r2SCAN+rVV10 predicts that As₂Se₂S (R3̄m) has a band-gap shift per unit pressure of -128 meV/GPa, a calculated V(dE_g/dV) of 4.44 eV, a calculated logarithmic volume derivative of the minimum direct bandgap of 4.44 eV and a modulus of hydrostatic compression of 34.7 GPa.

DFT (r2SCAN) predicts that PdGaF₆ (palladium gallium fluoride) (P1̄) has a band-gap shift per unit pressure of -9.1 meV/GPa, a calculated V(dE_g/dV) of 0.38 eV, a calculated logarithmic volume derivative of the minimum direct bandgap of 0.06 eV, a fractional change in magnetic moment per fractional change in volume of -0.06 and a modulus of hydrostatic compression of 41.5 GPa.

DFT (r2SCAN) predicts that Ba2Cu2SeSF2 (P4mm) has a band-gap shift per unit pressure of -4.6 meV/GPa, a calculated V(dE_g/dV) of 0.29 eV, a calculated logarithmic volume derivative of the minimum direct bandgap of 0.29 eV and a modulus of hydrostatic compression of 63.1 GPa.

DFT (r2SCAN) predicts that AgZn2AlO4 (I-42m) has a band-gap shift per unit pressure of 10.3 meV/GPa, a calculated V(dE_g/dV) of -1.41 eV, a calculated logarithmic volume derivative of the minimum direct bandgap of -2.28 eV and a modulus of hydrostatic compression of 137 GPa.

r2SCAN+rVV10 gives C₈H₁₆Cu₄I₄S₄ (P4/n) a band-gap shift per unit pressure of -207 meV/GPa, a calculated V(dE_g/dV) of 3.04 eV, a calculated logarithmic volume derivative of the minimum direct bandgap of 3.03 eV and a modulus of hydrostatic compression of 14.7 GPa.

r2SCAN+rVV10 gives C₂H₅ClN₆PbS (P2₁/c) a band-gap shift per unit pressure of 0.1 meV/GPa, a calculated V(dE_g/dV) of 0.00 eV, a calculated logarithmic volume derivative of the minimum direct bandgap of -0.03 eV and a modulus of hydrostatic compression of 25.1 GPa.

r2SCAN+rVV10 predicts that CH₃CsN₂O (P2₁2₁2₁) has a band-gap shift per unit pressure of 153 meV/GPa, a calculated V(dE_g/dV) of -3.49 eV, a calculated logarithmic volume derivative of the minimum direct bandgap of -3.49 eV and a modulus of hydrostatic compression of 22.8 GPa.

r2SCAN+rVV10 predicts that Pb4La2O7 (P-1) has a band-gap shift per unit pressure of -137 meV/GPa, a calculated V(dE_g/dV) of 4.15 eV, a calculated logarithmic volume derivative of the minimum direct bandgap of 3.06 eV and a modulus of hydrostatic compression of 30.2 GPa.

r2SCAN+U predicts that knorringite (Mg₃Cr₂Si₃O₁₂) has a band-gap shift per unit pressure of 14.2 meV/GPa, a calculated V(dE_g/dV) of -2.36 eV, a calculated logarithmic volume derivative of the minimum direct bandgap of -2.18 eV, a fractional change in magnetic moment per fractional change in volume of 0.08 and a modulus of hydrostatic compression of 166 GPa.

r2SCAN+rVV10 gives Ba₃BiP (barium bismuth phosphide) (Pnma) a band-gap shift per unit pressure of 14.2 meV/GPa, a calculated V(dE_g/dV) of -0.40 eV, a calculated logarithmic volume derivative of the minimum direct bandgap of -0.40 eV and a modulus of hydrostatic compression of 28.3 GPa.

DFT (r2SCAN) gives CaTe₂O₅ (P2₁/c) a band-gap shift per unit pressure of -90.0 meV/GPa, a calculated V(dE_g/dV) of 2.67 eV, a calculated logarithmic volume derivative of the minimum direct bandgap of 2.61 eV and a modulus of hydrostatic compression of 29.7 GPa.

r2SCAN+rVV10 predicts that AuSnSbTe₃ (P2₁/m) has a band-gap shift per unit pressure of -61.0 meV/GPa, a calculated V(dE_g/dV) of 1.87 eV, a calculated logarithmic volume derivative of the minimum direct bandgap of 0.71 eV and a modulus of hydrostatic compression of 30.6 GPa.

As measured, CuI (F-43m) has a bulk modulus of 36.6 GPa (powder, high-pressure neutron diffraction). r2SCAN+rVV10 gives beta-CuI (P3̄m1) a band-gap shift per unit pressure of 16.7 meV/GPa, a calculated V(dE_g/dV) of -0.39 eV, a calculated logarithmic volume derivative of the minimum direct bandgap of -0.39 eV and a modulus of hydrostatic compression of 23.3 GPa.

DFT (r2SCAN) gives SrBi2ZrO6 (R3) a band-gap shift per unit pressure of -7.1 meV/GPa, a calculated V(dE_g/dV) of 0.39 eV, a calculated logarithmic volume derivative of the minimum direct bandgap of 1.16 eV and a modulus of hydrostatic compression of 55.9 GPa.

r2SCAN+U predicts that LTO La₂NiO₄ has a band-gap shift per unit pressure of -77.5 meV/GPa, a calculated V(dE_g/dV) of 10.7 eV, a calculated logarithmic volume derivative of the minimum direct bandgap of 10.7 eV, a fractional change in magnetic moment per fractional change in volume of 0.08 and a modulus of hydrostatic compression of 139 GPa.

DFT (r2SCAN) gives Bi₂MgInO₆ (bismuth magnesium indium oxide) (R3) a band-gap shift per unit pressure of -22.4 meV/GPa, a calculated V(dE_g/dV) of 2.56 eV, a calculated logarithmic volume derivative of the minimum direct bandgap of -0.55 eV, a fractional change in magnetic moment per fractional change in volume of 0.15 and a modulus of hydrostatic compression of 114 GPa.

DFT (r2SCAN) gives Li₂CaSiO₄ (I4̄2m) a band-gap shift per unit pressure of 68.9 meV/GPa, a calculated V(dE_g/dV) of -6.71 eV, a calculated logarithmic volume derivative of the minimum direct bandgap of -6.94 eV and a modulus of hydrostatic compression of 97.4 GPa.

DFT (r2SCAN) predicts that Nd₂Fe₂O₃Se₂ (I4/mmm) (remark: 4f levels left out; 4f moments left out) has a band-gap shift per unit pressure of -3.7 meV/GPa, a calculated V(dE_g/dV) of 0.31 eV, a calculated logarithmic volume derivative of the minimum direct bandgap of 0.27 eV, a fractional change in magnetic moment per fractional change in volume of 0.11 and a modulus of hydrostatic compression of 82.5 GPa.

DFT (r2SCAN) predicts that Y₃SbO₇ (Cmcm) has a band-gap shift per unit pressure of 31.9 meV/GPa, a calculated V(dE_g/dV) of -5.41 eV, a calculated logarithmic volume derivative of the minimum direct bandgap of -5.69 eV and a modulus of hydrostatic compression of 169 GPa.

r2SCAN+U predicts that SrCr₂O₄ (strontium chromium oxide) (Pmmn) has a band-gap shift per unit pressure of 8.3 meV/GPa, a calculated V(dE_g/dV) of -1.12 eV, a calculated logarithmic volume derivative of the minimum direct bandgap of -1.40 eV, a fractional change in magnetic moment per fractional change in volume of 0.20 and a modulus of hydrostatic compression of 134 GPa.

r2SCAN+rVV10 predicts that Ba3B2S6 (C2/c) has a band-gap shift per unit pressure of -26.7 meV/GPa, a calculated V(dE_g/dV) of 0.98 eV, a calculated logarithmic volume derivative of the minimum direct bandgap of 0.96 eV and a modulus of hydrostatic compression of 36.6 GPa.

DFT (r2SCAN) gives TlH₂PO₃ (Pna2₁) a band-gap shift per unit pressure of -101 meV/GPa, a calculated V(dE_g/dV) of 1.27 eV, a calculated logarithmic volume derivative of the minimum direct bandgap of 0.98 eV and a modulus of hydrostatic compression of 12.6 GPa.

r2SCAN+rVV10 gives InGeF₃ (P2₁/m) a band-gap shift per unit pressure of -384 meV/GPa, a calculated V(dE_g/dV) of 5.95 eV, a calculated logarithmic volume derivative of the minimum direct bandgap of 5.37 eV and a modulus of hydrostatic compression of 15.5 GPa.

r2SCAN+U gives BaMgVF₇ (barium magnesium vanadium fluoride) (P2₁/c) a band-gap shift per unit pressure of -6.3 meV/GPa, a calculated V(dE_g/dV) of 0.39 eV, a calculated logarithmic volume derivative of the minimum direct bandgap of 0.39 eV, a fractional change in magnetic moment per fractional change in volume of 0.02 and a modulus of hydrostatic compression of 62.1 GPa.